diamond (C), substitutional Cl atom (ClC), 1 in 54 by SCAN => largest local spin magnetic moment μ_spin 0.349 Bohr magnetons
rhombohedral Co1 Mg1 O3 (No. 148) by r2SCAN => largest local spin magnetic moment μ_spin 0.704 Bohr magnetons
scheelite-type USiO4 by LDA (VWN) => largest local spin magnetic moment μ_spin 1.738 Bohr magnetons
DyTaO4 (P2/c) by HSE06 (remark: not the ground state) => largest local spin magnetic moment μ_spin 4.937 Bohr magnetons
LiLa2RuO6 (P21/c) by r2SCAN (remark: not the ground state) => largest local spin magnetic moment μ_spin 1.744 Bohr magnetons; vs expt.: ordered moment = 2.2 μB (powder, for Ru, neutron diffraction)
GdP5 (P21/m), (001) surface, 15.5 Å film by r2SCAN => largest local spin magnetic moment μ_spin 7.075 Bohr magnetons
cubic Al2 Mn1 V1(110) surface (No. 216), 16.6 Å film by PBEsol => largest local spin magnetic moment μ_spin 1.786 Bohr magnetons
tetragonal F2 O1 Pu2 S1 (No. 115) by BEEF-vdW => largest local spin magnetic moment μ_spin 5.046 Bohr magnetons